DFT results

With PBEsol, we obtain for planar-constrained hexagonal h-AlN with 33.3% of the cations replaced by Nd (cell and ions relaxed to zero stress, single Al32Nd16N48 SQS cell) (remark: not checked against measurements) a cell length a of 3.575 angstrom and a lattice constant c of 4.737 angstrom.
Experimentally, ScCu2In (Fm-3m) has a = 6.362 Å (MnCu2Al type). With RPBE, we obtain for Heusler ScCu2In (Fm-3m) a cell length a of 6.5006 angstrom.
Calculations on magnesium and zirconium co-doped AlN, hexagonal BN-like polymorph with planarity enforced, 8.33% and 8.33% of cation sites respectively (cell and ions relaxed to zero stress, single Al40Mg4Zr4N48 SQS cell) with r2SCAN (remark: not checked against measurements) yield a cell length a of 3.352 angstrom and a lattice constant c of 4.243 angstrom.
Calculations on wurtzite GaN co-doped with Zn (25% of cation sites) and Zr (25% of cation sites) (cell and ions relaxed to zero stress, single Ga24Zn12Zr12N48 SQS cell) with r2SCAN+rVV10 (remark: not checked against measurements) yield a cell length a of 3.318 angstrom and a lattice constant c of 5.197 angstrom.
Calculations on La- and W-codoped o-Hf0.5Zr0.5O2 (Pca2₁), La at 12.5% and W at 6.25% of the cation sublattice (cell and ions relaxed to zero stress, single Hf13Zr13La4W2O64 SQS cell) with PBEsol (remark: not checked against measurements) yield a cell length a of 5.320 angstrom, a b of 5.114 angstrom and a lattice constant c of 5.135 angstrom.
Calculations on Pca2₁ ZrO2 with 3.12% Ce on the cation sites (cell and ions relaxed to zero stress, single Zr31CeO64 SQS cell) with r2SCAN yield a cell length a of 5.295 angstrom, a b of 5.086 angstrom and a lattice constant c of 5.111 angstrom.
With r2SCAN, we obtain for PdNa2H2 (I4/mmm, tetragonal) a cell length a of 3.538 angstrom and a lattice parameter c of 11.255 angstrom.
With r2SCAN+rVV10, we obtain for rutile TiO2 with 1 Si for Ti in 8 formula units ((110) film clamped to the lattice of SnO2, space group P1, the ideal rutile cell's axes a ≤ b) (remark: not checked against measurements; for one orientation of the dopants) an a-axis length of 4.594 angstrom, a lattice constant b of 4.608 angstrom, a lattice parameter c of 3.201 angstrom, a Vf.u. of 33.73 Å^3 and a maximum absolute deviation of the lattice angles α, β, γ from 90° of 3.5 °.
Calculations on the Ruddlesden-Popper phase Sr3Ti2O7 ((001) film clamped to the lattice of SrRuO3, space group I4/mmm, the ideal Ruddlesden-Popper cell's axes a ≤ b) with PBEsol (remark: not checked against measurements) yield an a-axis length of 3.900 angstrom, a lattice constant b of 3.900 angstrom, a lattice parameter c of 20.175 angstrom, a Vf.u. of 153.44 Å^3 and a mean octahedron–anion–octahedron bond angle of 178.5 °.
Experiment gives Lu8Te (P-62m) a = 9, c = 3.687 Å (diffraction). Calculations on Lu8Te (P-62m, hexagonal) with r2SCAN yield a cell length a of 8.951 angstrom and a lattice parameter c of 3.687 angstrom.
With r2SCAN, we obtain for Al8Cu4Ca (I4/mmm, tetragonal) a cell length a of 8.774 angstrom and a lattice parameter c of 5.098 angstrom.
Calculations on Gd-substituted wurtzite GaN (16.7% cation-site substitution) ((0001) film, +3% epitaxial strain, one Ga40Gd8N48 SQS supercell) with LDA (remark: not checked against measurements) yield a cell length a of 3.360 angstrom and a lattice constant c of 5.099 angstrom.
Calculations on Gd-substituted polar orthorhombic HfO2 with Gd on 6.25% of cation sites and 1.56% of the O sites vacant to compensate it ((111) film, -1% epitaxial strain, one Hf30Gd2O63 SQS supercell) with LDA (remark: not checked against measurements) yield a cell length a of 5.172 angstrom, a b of 4.979 angstrom and a lattice constant c of 5.022 angstrom.
Calculations on CaTiO3 perovskite with 2 Y on Ti sites and 1 oxygen vacancy per 8 f.u. (stress-free P1 cell, most stable ordering found, pseudocubic frame with a ≤ b ≤ c) with LDA (remark: not checked against measurements) yield an a-axis length of 3.814 angstrom, a lattice constant b of 3.816 angstrom, a lattice parameter c of 3.966 angstrom, a Vf.u. of 57.72 Å^3, a mean octahedron–anion–octahedron bond angle of 146.9 ° and a maximum absolute deviation of the lattice angles α, β, γ from 90° of 0.5 °.
Calculations on Er-substituted wurtzite GaN (50% cation-site substitution) (cell and ions relaxed to zero stress, single Ga24Er24N48 SQS cell) with PBEsol (remark: not checked against measurements) yield a cell length a of 3.518 angstrom and a lattice constant c of 5.230 angstrom.
Calculations on planar-constrained hexagonal h-ZnO with 33.3% of the cations replaced by Sr (cell and ions relaxed to zero stress, single Zn32Sr16O48 SQS cell) with LDA (remark: not checked against measurements) yield a cell length a of 3.587 angstrom and a lattice constant c of 4.795 angstrom.
With r2SCAN+rVV10, we obtain for Zn-Hf codoped zincblende AlN with 16.7% and 16.7% of the cations replaced, respectively (cell and ions relaxed to zero stress, single Al32Zn8Hf8N48 SQS cell) (remark: not checked against measurements) a cell length a of 4.493 angstrom.
Calculations on the 4-formula-unit SrTiO3 perovskite supercell with 1 Hf substituted for Ti (film orientation: (001), in-plane lattice: clamped to LaNiO3, space group: P4, axes: pseudocubic with a ≤ b) with r2SCAN+rVV10 (remark: not checked against measurements; for one orientation of the dopants) yield an a-axis length of 3.806 angstrom, a lattice constant b of 3.806 angstrom, a lattice parameter c of 4.094 angstrom, a Vf.u. of 59.29 Å^3 and a mean octahedron–anion–octahedron bond angle of 165.9 °.
With PBEsol, we obtain for planar-constrained hexagonal h-Al0.67Sc0.33N with 8.33% of the cations replaced by La (epitaxially strained to the (0001) plane of the wurtzite phase at -1% biaxial strain, single Al28Sc16La4N48 SQS) (remark: not checked against measurements) a cell length a of 3.300 angstrom and a lattice constant c of 4.626 angstrom.
With r2SCAN, we obtain for zinc blende ZnO doped with 16.7% Mg on the cation sites (cell and ions relaxed to zero stress, single Zn40Mg8O48 SQS cell) (remark: not checked against measurements) a cell length a of 4.553 angstrom.
With LDA, we obtain for TiO2 in the rutile structure with Ti partially replaced by Sc and P (1 and 1, respectively, in 8 formula units) (minimum-energy configuration among those examined, no residual stress, sp. gr. Cm, rutile parent-cell axes (a ≤ b)) (remark: not checked against measurements) an a-axis length of 4.553 angstrom, a lattice constant b of 4.553 angstrom, a lattice parameter c of 2.916 angstrom, a Vf.u. of 30.22 Å^3 and a maximum absolute deviation of the lattice angles α, β, γ from 90° of 1.8 °.
In the lab, Ni2ScAl (Fm-3m) shows a = 5.99 Å (MnCu2Al type). Calculations on Ni2ScAl (Fm-3m) with RPBE yield a cell length a of 6.116 angstrom.
With r2SCAN+rVV10, we obtain for rock salt AlN with Zr on 18.8% of the cation sites and compensating vacancies on 6.25% of the cation sites (stress-free, one quasi-random Al36Zr9N48 cell) (remark: not checked against measurements) a cell length a of 4.188 angstrom.
With LDA, we obtain for wurtzite Al0.67Sc0.33N carrying Ca on the cation sublattice at 2.08% site occupancy and O on the anion sublattice at 2.08% site occupancy (cell and ions relaxed to zero stress, single Al31Sc16CaN47O SQS cell) (remark: not checked against measurements) a cell length a of 3.263 angstrom and a lattice constant c of 4.903 angstrom.
With LDA, we obtain for B3-type Al0.67Sc0.33N:Si with cation-site occupancies of 18.8% Si and 6.25% compensating vacancies (cell and ions relaxed to zero stress, single Al20Sc16Si9N48 SQS cell) (remark: not checked against measurements) a cell length a of 4.456 angstrom.
With r2SCAN, we obtain for Co2ZrSi2 (I4/mmm, tetragonal) a cell length a of 3.719 angstrom and a lattice parameter c of 9.602 angstrom.
With r2SCAN, we obtain for Nb- and N-doped o-HfO2 (Pca2₁), Nb on 6.25% of cation sites and N on 3.12% of anion sites (cell and ions relaxed to zero stress, single Hf30Nb2O62N2 SQS cell) (remark: not checked against measurements) a cell length a of 5.249 angstrom, a b of 5.021 angstrom and a lattice constant c of 5.058 angstrom.
With r2SCAN+rVV10, we obtain for perovskite GdScO3 ((001) film at +3% biaxial strain, space group Cc, pseudocubic axes a ≤ b) (remark: not checked against measurements) an a-axis length of 4.068 angstrom, a lattice constant b of 4.068 angstrom, a lattice parameter c of 3.944 angstrom, a Vf.u. of 65.21 Å^3, a mean octahedron–anion–octahedron bond angle of 142.7 ° and a maximum absolute deviation of the lattice angles α, β, γ from 90° of 1.6 °.
With LDA, we obtain for rock salt Zn0.67Mg0.33O with Ti on 2.08% of the cation sites and compensating vacancies on 2.08% of the cation sites (stress-free, one quasi-random Zn30Mg16TiO48 cell) (remark: not checked against measurements) a cell length a of 4.195 angstrom.
With PBEsol, we obtain for zinc blende AlN with Ga on 8.33% of the cation sites (stress-free, one quasi-random Al44Ga4N48 cell) a cell length a of 4.387 angstrom.
Calculations on polar orthorhombic (Pca21) Hf0.5Zr0.5O2 with Sr on 3.12% of the cation sites and compensating vacancies on 1.56% of the O sites ((111) film at +1% biaxial strain, one quasi-random Zr16Hf15SrO63 cell) with r2SCAN (remark: not checked against measurements) yield a cell length a of 5.299 angstrom, a b of 5.080 angstrom and a lattice constant c of 5.118 angstrom.
Calculations on Lu-substituted wurtzite AlN (33.3% cation-site substitution) ((0001) film, 0% epitaxial strain, one Al32Lu16N48 SQS supercell) with PBEsol (remark: not checked against measurements) yield a cell length a of 3.317 angstrom and a lattice constant c of 5.101 angstrom.